| Compound | Space group | Functional | Average volume per atom [Å^3/atom] | expt. |
|---|---|---|---|---|
| monoclinic RuP4 | - | HSE06 | 15.3 | RuP4 (P-1): volume 15.44 Å³/atom (diffraction) |
| Cd6SnO8 | Fm-3m | AM05 | 13.8 | - |
| ordered ScTe0.125Se0.875 | C2/m | r2SCAN | 21.2 | - |
| K2FeRuO6 | R-3m | PET-OMat-S (machine-learned potential) | 12.6 | - |